[HSE06 hybrid DFT] Hf2Sn3Ta2O12 (R3m): calculated smallest direct gap = 3.33 eV
[HSE06 hybrid DFT] ScTeBr (Pmmn): calculated smallest direct gap = 1.39 eV
[HSE06 hybrid DFT] Li2ThN2 (P-3m1): calculated smallest direct gap = 3.47 eV
[HSE06 hybrid DFT] Sr2BC2N2(CN) (Cm): calculated smallest direct gap = 2.25 eV, crystallographic density D_x = 2.87 g/cm^3
[r2SCANh] perovskite Na2TiTeO6: calculated smallest direct gap = 3.52 eV, crystallographic density D_x = 4.89 g/cm^3
[r2SCAN meta-GGA] Na4LiAu3O4 (Fmm2): calculated smallest direct gap = 2.42 eV
[r2SCAN meta-GGA] NaOsO3 (R-3c): calculated smallest direct gap = 0.93 eV [expt.: NaOsO3 (Pnma): band gap = 0.1 eV (extrapolated to 0 K, by optical conductivity)]
[HSEsol] CdAl2Se4 (Pc): calculated smallest direct gap = 3.04 eV, crystallographic density D_x = 4.53 g/cm^3, decomposition energy ΔE_d (compound minus competing phases) = -10 meV/atom [expt.: CdAl2Se4 (I-4): band gap = 3.07 eV (single crystal, 85 K, transmittance and reflectance); CdAl2Se4 (tetragonal, chalcopyrite type, I-4): density = 4.54 g/cm³ (calculated from X-ray cell)]
[r2SCAN+D4] As4S4·2H2O (C2): calculated smallest direct gap = 2.75 eV
[r2SCAN meta-GGA] NaBiMgIrO6 (R3): calculated smallest direct gap = 0.26 eV
[HSE06 hybrid DFT] LiCaF3 (Pnma): calculated smallest direct gap = 10.38 eV
[r2SCAN meta-GGA] LiTaTeO6 (R3): calculated smallest direct gap = 3.41 eV
[DFT (PBE)] Cs5GdO3S (P1): calculated smallest direct gap = 1.80 eV
[HSE06 hybrid DFT] LuGaO2 (P6_3/mmc): calculated smallest direct gap = 2.23 eV
[r2SCAN+rVV10] Na4WFe2As4 (I-42m): calculated smallest direct gap = 0.58 eV
[HSE06 hybrid DFT] Li4NCl (R-3m): calculated smallest direct gap = 3.08 eV
[HSE06 hybrid DFT] BaLaF5 (C2/c): calculated smallest direct gap = 9.36 eV
[r2SCAN+rVV10] Cu2MoSe4 (I-42m): calculated smallest direct gap = 1.25 eV
[HSE06 hybrid DFT] Ca2ZrBr6 (P21/m): calculated smallest direct gap = 0.40 eV
[r2SCAN meta-GGA] matlockite-type SrClF: calculated smallest direct gap = 6.52 eV
[HSE06 hybrid DFT] La2Se2S (Pnma): calculated smallest direct gap = 1.44 eV, crystallographic density D_x = 5.71 g/cm^3
[HSE06 hybrid DFT] MgSn2F6 (Pnnm): calculated smallest direct gap = 5.04 eV
[DFT-LDA] NbSiSe4Br4 (P-1): calculated smallest direct gap = 0.82 eV
[HSE06 hybrid DFT] Ba3LaBi3 (R3c): calculated smallest direct gap = 1.02 eV
[r2SCAN+U] Ni2(AsO4)F (I4_1/amd): calculated smallest direct gap = 3.54 eV
[HSE06 hybrid DFT] Cu3VO4 (I-42m): calculated smallest direct gap = 2.01 eV [expt.: optical gap = 1.17 eV (roughly, at an unstated temperature, by diffuse reflectance, on a powder)]
[HSE06 hybrid DFT] Mn4As2Te (R-3m): calculated smallest direct gap = 1.96 eV
[HSE06 hybrid DFT] LiCuO2 (C2/m): calculated smallest direct gap = 2.81 eV
[HSE06 hybrid DFT] LiCuBr4 (P-1): calculated smallest direct gap = 0.62 eV
[HSE06 hybrid DFT] In2TiBr6 (Fm-3m): calculated smallest direct gap = 2.31 eV
[HSE06 hybrid DFT] Eu2SiN3H (Immm): calculated smallest direct gap = 1.50 eV, crystallographic density D_x = 7.97 g/cm^3
[r2SCAN meta-GGA] AgBiSeCl2 (Cmcm): calculated smallest direct gap = 1.37 eV